Simulation summary

| Crystal | Symmetry | System | Functional | Remark | Electron affinity [eV] | expt. |
|---|---|---|---|---|---|---|
| Ti2N2O | Cmc21 | (010) face, film thickness 9.0 Å | LDA | - | 2.9 | - |
| Cu2O | Pn-3m | (111) surface, 4.9 Å film | HSE06 | - | 3.9 | Cu2O (Pn-3m): electron affinity 3.1 eV (approximate value) |
| AlBAsSb | R3m | (11-20) face, film thickness 3.9 Å | PBE | - | 4.1 | - |
| alpha-V2O5 | Pmmn | (010) face, film thickness 11.5 Å | PBE+U | - | 4.8 | V2O5 (Pmmn): electron affinity 6.46 eV |
| Ga3PAsSb | Cm | (010) surface, 4.1 Å film | PBE+D3(BJ) | - | 3.8 | - |
| PbCdSSe | R3m | (11-20) surface, 6.3 Å film | BLYP | - | 3.4 | - |
| SnPbSTe | R3m | (11-20) face, film thickness 4.4 Å | LDA | - | 3.8 | - |
| Ge5Si | P3m1 | (11-20) face, 4.0 Å layer with hydrogen surface passivation | HSE06 | - | 2.8 | - |
| Pb6S3Se2Te | C2/m | (100) face, film thickness 19.2 Å | LDA | - | 4.5 | - |
| MgCd2S3 | Imm2 | (010) face, film thickness 18.4 Å | PBEsol | - | 4.4 | - |
| I-Cu2WS4 | I-42m | nanosheet, N = 2 layers | PBE+D3(BJ) | - | 4.2 | - |
| In2BAlN4 | I-4 | (100) face, film thickness 11.4 Å | r²SCAN | - | 4.8 | - |
| hexagonal GaN | - | (10-10) face, film thickness 11.0 Å | HSE06@PBE | - | 3.7 | electron affinity 4.06 eV ((10-10) face, scanning tunnelling spectroscopy in vacuum) |
| WMoS4 | Pm | nanosheet, 1 layer thick | PBE+D3(BJ) | - | 4.0 | - |
| GeSiO4 | Pmn21 | (010) surface, 17.3 Å film | r²SCAN | - | 5.0 | - |
| Ag2CO3 | P21/m | (001) face, film thickness 4.9 Å | HSE06@PBE | - | 4.0 | - |
| BiSbTe3 | - | Se substituting for Te (next to 2 Bi and 1 Sb) in a sheet, 1 in 12 | PBEsol | doubtful | 4.6 | - |
| Sn2GeSeTe2 | P3m1 | (11-20) face, film thickness 6.4 Å | PBEsol | - | 4.2 | - |
| Sc2Ge2S5 | P-3m1 | sheet, 1 layer | LDA | - | 5.3 | - |
| SnBeS2 | Cm | sheet, 4 layers | PBE+D3 | doubtful | 4.6 | - |
| In3AlGaN2As3 | Cm | (010) face, film thickness 3.9 Å | r²SCAN | - | 3.6 | - |
| LaCuGe | P63/mmc | (11-20) surface, 4.3 Å film | PBE | - | 3.1 | - |
| thortveitite-type In2Ge2O7 | C2/m | (110) surface, 15.7 Å film | vdW-DF2 | - | 6.1 | - |
| TiSnS4 | P2/m | sheet, 1 layer | PBE+D3(BJ) | - | 6.3 | - |